Computed values

## K5Na3S4 (#215)
LDA results
calculated band gap: 2.29 eV

## K2Te (Fm-3m)
HSE06@PBE results
calculated Eg (direct): 2.988 eV

## HfZrNi4Si4 (#65)
LDA results
electronic density of states near the Fermi level (within about 0.4 eV): 0.564 states/eV per atom

## anatase TiO2, +1.5% biaxial strain in the (110) plane
PBEsol results
remark: without LO-TO splitting
highest optical phonon frequency at Γ: 624 cm⁻¹
experiment: unstrained TiO2 (anatase, I41/amd): highest zone-centre phonon = 639 cm⁻¹ (powder, Raman)